Experiment gives ZnSe (F-43m) a thermal conductivity of 19 W/(m K) (300 K).
Task: estimate the Boltzmann equation in the hybrid HSE06 result for ZnSe (temperature: 300).
Answer: HSE06-BTE ⟨κl⟩ at 300 K 19.22 W/m·K, lattice contribution to the thermal conductivity at 300 K, minimized over direction (Boltzmann equation, HSE06 hybrid functional) 19.22 W/m·K, lattice thermal conductivity anisotropy ratio κ_max/κ_min at 300 K (BTE, HSE06) 1.00, mean relative phonon linewidth at 300 K (BTE, HSE06) 0.90 % and relative coherence contribution to the lattice thermal conductivity at 300 K (BTE, HSE06) 1.00 %

Task: estimate the Boltzmann equation in the hybrid HSE06 result for Sr4(CN2)N2 [Pnma] (temperature: 300).
Answer: HSE06-BTE ⟨κl⟩ at 300 K 1.20 W/m·K, lattice contribution to the thermal conductivity at 300 K, minimized over direction (Boltzmann equation, HSE06 hybrid functional) 0.71 W/m·K, lattice thermal conductivity anisotropy ratio κ_max/κ_min at 300 K (BTE, HSE06) 2.78, mean relative phonon linewidth at 300 K (BTE, HSE06) 7.90 % and relative coherence contribution to the lattice thermal conductivity at 300 K (BTE, HSE06) 37.33 %

Task: estimate the Boltzmann equation in the hybrid HSE06 result for Cu₂CdSnTe₂Se₂ [Fmm2] (temperature: 300).
Answer: HSE06-BTE ⟨κl⟩ at 300 K 3.92 W/m·K, lattice contribution to the thermal conductivity at 300 K, minimized over direction (Boltzmann equation, HSE06 hybrid functional) 3.58 W/m·K, lattice thermal conductivity anisotropy ratio κ_max/κ_min at 300 K (BTE, HSE06) 1.17, mean relative phonon linewidth at 300 K (BTE, HSE06) 3.49 % and relative coherence contribution to the lattice thermal conductivity at 300 K (BTE, HSE06) 2.51 %

Q: What does Boltzmann equation in the hybrid HSE06 give for GdTiSbO₆ [P312] (temperature: 300) (remark: without scattering by spins)?
A: The HSE06-BTE ⟨κl⟩ at 300 K is 6.55 W/m·K, the lattice contribution to the thermal conductivity at 300 K, minimized over direction (Boltzmann equation, HSE06 hybrid functional) is 5.55 W/m·K and the lattice thermal conductivity anisotropy ratio κ_max/κ_min at 300 K (BTE, HSE06) is 1.27.

In experiments on ZnGeP2 (I-42d), the thermal conductivity is 0.35 W/(cm K) (chalcopyrite, single crystal).
Task: estimate the Boltzmann equation in the hybrid HSE06 result for chalcopyrite ZnGeP2 [I-42d] (temperature: 300, grain: 20).
Answer: HSE06-BTE ⟨κl⟩ at 300 K 40.77 W/m·K, lattice contribution to the thermal conductivity at 300 K, minimized over direction (Boltzmann equation, HSE06 hybrid functional) 40.13 W/m·K, lattice thermal conductivity anisotropy ratio κ_max/κ_min at 300 K (BTE, HSE06) 1.05, mean relative phonon linewidth at 300 K (BTE, HSE06) 0.73 %, relative coherence contribution to the lattice thermal conductivity at 300 K (BTE, HSE06) 0.45 % and isotropically averaged κph for 20 nm grains at 300 K at the HSE06 level 4.41 W/m·K

Q: What does Boltzmann equation in the hybrid HSE06 give for Lu₂Hf₂O₇ [C2/m] (temperature: 300)?
A: The HSE06-BTE ⟨κl⟩ at 300 K is 5.51 W/m·K, the lattice contribution to the thermal conductivity at 300 K, minimized over direction (Boltzmann equation, HSE06 hybrid functional) is 5.33 W/m·K, the lattice thermal conductivity anisotropy ratio κ_max/κ_min at 300 K (BTE, HSE06) is 1.09, the mean relative phonon linewidth at 300 K (BTE, HSE06) is 3.08 % and the relative coherence contribution to the lattice thermal conductivity at 300 K (BTE, HSE06) is 5.64 %.

Q: What does Boltzmann equation in the hybrid HSE06 give for LiBeAs [P4/nmm] (temperature: 300)?
A: The HSE06-BTE ⟨κl⟩ at 300 K is 8.81 W/m·K, the lattice contribution to the thermal conductivity at 300 K, minimized over direction (Boltzmann equation, HSE06 hybrid functional) is 5.11 W/m·K, the lattice thermal conductivity anisotropy ratio κ_max/κ_min at 300 K (BTE, HSE06) is 2.08, the mean relative phonon linewidth at 300 K (BTE, HSE06) is 2.82 % and the relative coherence contribution to the lattice thermal conductivity at 300 K (BTE, HSE06) is 1.76 %.